crystal; space group; system; method; remark; theoretical band gap [eV]; observed
Eu3Sb4S9; Pnma; -; revPBE+D3; -; 0.00; -
Tl2BiP2S7; C2/c; on the r2SCAN+rVV10 structure; G₀W₀@r²SCAN, plus r²SCAN's shift by spin-orbit coupling; -; 2.66; -
Pb3Bi(PO4)3; Cc; single point on the r2SCAN geometry; evGW0; -; 6.27; -
Ba3Tb2P4S16; Pbcn; on the r2SCAN structure; r²SCAN0; 4f levels left out; 4.32; -
frankdicksonite (BaF2); -; -; r²SCAN+D4; -; 7.44; band gap 10.6 eV (probably a direct gap, at 298 K, by two-photon absorption)
monoclinic Cu2GeS3; -; -; SCAN; -; 0.29; band gap 1.59 eV (exciton photoluminescence)
downeyite (SeO2); -; -; PBEsol; -; 3.41; -
orthorhombic BaH2; -; -; AM05; -; 2.64; -
RbPb2Br5; I4/mcm; -; r²SCANh; -; 3.96; optical gap 3.42 eV (polarized optical absorption edge)
Ga2Sn2S5; Pna21; -; HSEsol; -; 2.13; Ga2Sn2S5 (orthorhombic): band gap 2.14 eV
Tb4GaSbS9; Aea2; -; r²SCAN+D3; 4f levels left out; 2.58; band gap 2.44 eV (orthorhombic)
cubic Na2WO4; -; -; HSE06; -; 6.71; -